layered lithium cobalt oxide [R-3m], +4.5% uniaxial strain along [0001] by DFT-PBEsol (remark: doubtful) → low-frequency dielectric constant 18.3
tetragonal Ta<sub>4</sub>BC [P4/mcc] by PET-OMAD-S (machine-learned potential) → incompressibility 257 GPa
cubic ordered GeZr<sub>0.5</sub>Ti<sub>0.5</sub>O<sub>3</sub> [Fm-3m] by SevenNet-0 (machine-learned potential) → formation enthalpy -1.96 eV per atom
orthorhombic Mn<sub>2</sub>GaSi [Pmn2<sub>1</sub>], no spin by AM05 → density of states within about 0.2 eV of the Fermi energy 1.472 states/eV per atom
Zr3CN [R-3], +0.8% uniaxial strain along [0001] by PET-MAD-S 1.6 (machine-learned potential) → total energy per atom referenced to zero strain 0.737 meV per atom, uniaxial stress (+ tensile, − compressive) 2.022 GPa
NbW<sub>3</sub>Se<sub>8</sub>, free-standing 2D crystal by RPBE (remark: doubtful: the average over energy may be far from the value at the Fermi level itself, and can even change the other way) → density of states within about 0.2 eV of the Fermi energy 0.437 states/eV per atom
wurtzite indium arsenide by DFT-PBEsol → minimum optical phonon frequency ω<sub>min</sub> at the Γ point (imaginary modes negative) 36.01 cm⁻¹
rosiaite-type strontium metaantimonate, -1.5% biaxial strain in the (0001) plane by PBE+D3(BJ) → total energy per atom referenced to zero strain 5.395 meV per atom, mean biaxial stress (tension positive) -3.927 GPa
SiS2-type beryllium chloride by r2SCAN+D3(BJ) → calculated E<sub>g</sub>^dir 7.322 eV
ZrPtSe4 [P2/c], -1% biaxial strain in the (100) plane by PET-MAD-S 1.6+D3(BJ) (machine-learned potential) → cell volume per atom 23.3 Å³ per atom
tetragonal silicon disulfide, -0.8% biaxial strain in the (001) plane by DFT (r2SCAN) → total energy per atom referenced to zero strain 0.391 meV per atom, mean biaxial stress (tension positive) -0.194 GPa
tetragonal Fe (iron) [I4/mmm] by DFT-PBE → cell volume per atom 10.8 Å³ per atom [measured: Fe (Im-3m): volume 11.64 Å³/atom (10 K, diffraction)]
CuI [P4/nmm], +1% uniaxial strain along [110] by r2SCAN+rVV10 (remark: without LO-TO splitting) → highest-frequency Γ mode without LO–TO splitting 149 cm⁻¹ [measured: unstrained CuI (F-43m): highest zone-centre phonon 126 cm⁻¹ (300 K, inelastic neutron scattering)]
Mg2FeO6, sheet by DFT-PBEsol → mean distance to the closest neighbouring atom 1.882 Å, z<sub>max</sub> − z<sub>min</sub> of the atomic positions 1.875 Å, unit cell dimension a 5.238 Å, ⟨d<sub>NN</sub>⟩ (Mg site, 6-fold coordination) 2.064 Å
FeCl<sub>2</sub> (ferrous chloride), free-standing 2D crystal by HSE03 → magnetic moment per atom 1.33 μ_B/atom
orthorhombic Na<sub>2</sub>MgSe<sub>2</sub> [Ibam], -2.4% uniaxial strain along [001] by LAK → CBM effective mass 0.25 m_0